First-principles data

| Formula | Space group | Case | Theory | Remark | Result | experiment |
|---|---|---|---|---|---|---|
| SnVW2Se8 | P3m1, #156 | - | rev-vdW-DF2 | - | formation energy -0.3 eV/atom | - |
| Ru2Ag2Co | R3m | - | MACE-MPA-0 (machine-learned potential) | - | volume 15 Å³/atom | - |
| CdLiRb2F6 | Fm-3m, #225 | - | PET-MAD-S 1.6 (machine-learned potential) | - | longitudinal speed of sound in a polycrystal 3.981 km/s; transverse speed of sound in a polycrystal 2.155 km/s; elastic Debye temperature 291.6 K | - |
| PbGe3O8 | C2/m, #12 | +1.6% uniaxial strain along [010] | r²SCAN | - | longest distance from Pb to its first shell of neighbours 2.133 Å; mean transverse strain -0.581 % | - |
| AuTi4Hf2Sb | Pm, #6 | - | HSE | - | theoretical band gap 0.0 eV | - |
| Cr3Ti2Hf2N7 | R3m, #160 | at 12 GPa | vdW-DF | - | density of states within about 0.4 eV of the Fermi level 0.296 states/eV per atom; spin polarisation near the Fermi level -32.58 %; largest spin moment on one atom 2.143 μB | - |
| USiS | P4/nmm | - | r²SCAN | doubtful | volume 20 Å³/atom | volume 19.59 Å³/atom (diffraction) |
| VTa8 | I4/mmm, #139 | - | GGA-PBEsol | - | density 16.08 g/cm³; mean distance to the nearest neighbour 2.782 Å; lattice constant a 9.755 Å; lattice constant c 3.253 Å; mean distance from the Ta site to its first shell of neighbours 2.936 Å | - |
| GeSc4Se7 | P-3m1 | - | r2SCAN+rVV10 | - | formation energy -1.6 eV/atom | - |
| GaBN2 | Aem2 | at 4 GPa | rev-vdW-DF2 | doubtful | hole mass (harmonic mean over directions) 1.031 m_e | - |
| AlLa2Si | Amm2, #38 | -4.5% biaxial strain in the (010) plane | r²SCAN | - | lattice constant a 6.640 Å; lattice constant b 4.824 Å; lattice constant c 12.98 Å; density 5.320 g/cm³; mean distance to the nearest neighbour 2.827 Å; shortest distance from Al to its first shell of neighbours 2.547 Å | - |
| InCd3 | Pm-3m, #221 | - | GGA-PBEsol | - | lowest optical phonon at the zone centre (negative if imaginary) 61.46 cm⁻¹ | - |
| La2Sc4As2S | Cm | - | r2SCAN+D3(BJ) | - | density of states within about 0.2 eV of the Fermi level 0.835 states/eV per atom | - |
| In4Au3Co | P-3m1, #164 | - | HSE | - | theoretical band gap 0.0 eV | - |
| NiAs-type titanium monoselenide | - | at 3 GPa | HSE | - | theoretical band gap 0.0 eV | - |
| Al4Rh3Pt | Im-3m, #229 | on the lattice of PtNi3Al4 | r²SCAN | - | density of states within about 0.2 eV of the Fermi level 0.463 states/eV per atom; elastic constant C11 259.2 GPa; elastic constant C12 313.3 GPa; elastic constant C44 151.6 GPa | - |